Calculated properties

The Al_Co defect in CoNiSi₄ (Pmmn) (on 1 of 4 sublattice sites) was studied in WC (remark: doubtful: it includes the strain energy of another functional's geometry), where its substitutional energy equals 3.8 eV. A (100) slab of Fe₂Pt₂Ni₃ (C2/m) (12.2 Å thick film) was studied in PBEsol, where its electron work function equals 4.7 eV. Within SOGGA, the Pt_Ga⁰ defect (4-fold site) in La₂Pt₄Ga₃Al (P4̄m2) (relative to the pure elements, supercell of 30 atoms) (remark: doubtful: it includes the strain energy of another functional's geometry) is found to have a defect formation energy of 0.7 eV. The Mg_Sr⁰ defect (next to 7 Zn) in ordered SrMg₀.₂₅Zn₀.₇₅ (Pmm2) (simulation box of 32 atoms) was studied in r2SCAN, where its density of electronic states g(E) within roughly 0.4 eV on either side of the Fermi level equals 0.806 states/eV per atom. The (11-20) surface of HgAlSCl (P3m1) (3.6 Å film) was studied in r2SCAN, where its IP equals 5.3 eV. Sr₄SeSI₄ (C2/m) was studied in rev-vdW-DF2, where its ΔH_f equals -2.1 eV per atom. The Laᵢ⁰ defect in Sr₂LaNbN₄ (Pmn2₁) (simulation box of 32 atoms) was studied in r2SCAN (remark: doubtful), where its net spin magnetization integrated over the cell equals 2.984 Bohr magnetons. The Pb_Ga defect in GaAl₂P₃ (P2₁) (on 1 of 4 sublattice sites) was studied in PBEsol, where its calculated widest DOS gap near the Fermi level E_F equals 0.677 eV and its calculated HOMO-LUMO gap equals 0.000 eV. Within PBEsol+DMFT, Fe₅Co₃ (R3̄m) is found to have a largest long-lived d-shell local moment in the paramagnetic state of 2.330 Bohr magnetons and a largest instantaneous d-shell magnetic moment of 2.630 Bohr magnetons. Within PBEsol+D3(BJ), Be3CdZn3S7 (R3m) is found to have a calculated widest DOS gap near the Fermi level E_F of 1.823 eV and a calculated HOMO-LUMO gap of 1.823 eV. Within r2SCAN, MgIn₅O₈ (F4̄3m) is found to have a density ρ of 6.344 g/cm^3, an average nearest-neighbour interatomic distance of 2.136 Å, a lattice constant a of 9.128 Å and an average nearest-neighbor distance around In (CN = 4) of 2.193 Å. Ca₂RhNiGe₂ (P4̄m2) was studied in HSE03, where its density of electronic states g(E) within roughly 0.4 eV on either side of the Fermi level equals 0.664 states/eV per atom. Rh₄Ni (R3̄m) was studied in WC (remark: doubtful: it includes the strain energy of another functional's geometry), where its ΔH_f equals 0.0 eV per atom. The K_Bi defect (site 2 of 2) in triclinic bismuth orthotantalate (on 1 of 4 sublattice sites) was studied in r2SCAN, where its calculated widest DOS gap near the Fermi level E_F equals 2.290 eV and its calculated HOMO-LUMO gap equals 0.678 eV. In the lab, undoped BiTaO4 (P-1) shows a band gap of 2.77 eV (powder, UV-visible diffuse reflectance). Within HSE06, the Mg_Au defect in Ba₃Au₂Zn₂As₄ (P3̄m1) (on 1 of 6 sublattice sites) (remark: doubtful) is found to have a net spin magnetization integrated over the cell of 0.001 Bohr magnetons and a largest atomic spin magnetic moment of 0.001 Bohr magnetons. The V_Ba⁰ defect in BaCu₂Al₃ (Cmcm) (relative to the pure elements, supercell of 24 atoms) was studied in optPBE-vdW (remark: doubtful: it includes the strain energy of another functional's geometry), where its defect formation energy equals 2.0 eV. Within HSE03, a film with its surfaces parallel to the (100) planes of Y₂Ge₃N₄O₃ (approximately 8 Å thick, indexed in the ordered unit cell, with P on the outermost N sites) is found to have an E_vac − E_CBM of 5.1 eV. Within PBEsol, the (10-10) surface of MgSn5 (P-62m) (19.7 Å film) is found to have a surface formation energy of 0.4 J/m^2. Within HISS, Mg₂Cd₃STe₄ (R3m) is found to have a calculated E_g of 2.1 eV. A (010) slab of Ca₂SnSe₄ (Pbam) (5.8 Å thick film) was studied in HSE06, where its E_vac − E_CBM equals 3.9 eV. MgIrO₄ (P2₁/c) was studied in r2SCAN, where its lattice constant a equals 5.567 Å, its b lattice parameter equals 4.648 Å and its unit-cell edge length c equals 5.408 Å. The P_Se defect (site 1 of 3) in ordered Sc₂S₀.₅Se₂.₅ (C2/m) (on 1 of 15 sublattice sites) was studied in HSE06, where its density of electronic states g(E) within roughly 0.4 eV on either side of the Fermi level equals 0.118 states/eV per atom. Within r2SCAN, a (100) slab of FrLiPo (P4/nmm) (12.9 Å thick film) is found to have an IP of 3.8 eV. Within HSE06, CuZn₃Ga (Cmcm) is found to have a density of electronic states g(E) within roughly 0.2 eV on either side of the Fermi level of 0.172 states/eV per atom. The Tl_Al defect in Sr₃Al₂Ge₄ (C2/m) (on 1 of 6 sublattice sites) was studied in HSE06, where its calculated HOMO-LUMO gap equals 0.000 eV. Within PBEsol, Ba3SrTiCoO8 (Amm2) is found to have a magnetic moment per atom of 0.1 μB per atom. Na₅HCl₄ (R3̄m) was studied in r2SCAN, where its electron effective mass m* equals 0.41 m₀. Within r2SCAN, Co₃Pd₂ (P6₃/mmc) is found to have a ΔH_f of 0.1 eV per atom. The V_O⁰ defect (next to 3 Mn and 1 Ni) in NiMn₂O₄ (nickel manganite) (Imma) (simulation box of 28 atoms) was studied in PBEsol (remark: doubtful: the moment doesn't fit the electron count, so bands are partly filled on this k-mesh), where its calculated HOMO-LUMO gap equals 0.000 eV. Within TM, a (101) slab of NaPoSe₂ (I4₁/amd) (10.7 Å thick film) is found to have an electron work function of 3.9 eV. A 2D sheet of Hf₃Pt₂Se₁₀ (C2/m) (1L nanosheet) was studied in rVV10, where its hole eff. mass (directional harmonic avg.) equals 0.406 m₀. Within PET-OMat-S (machine-learned potential), LaYAg₂ (P4/mmm) is found to have a V/N of 26 Å^3/atom.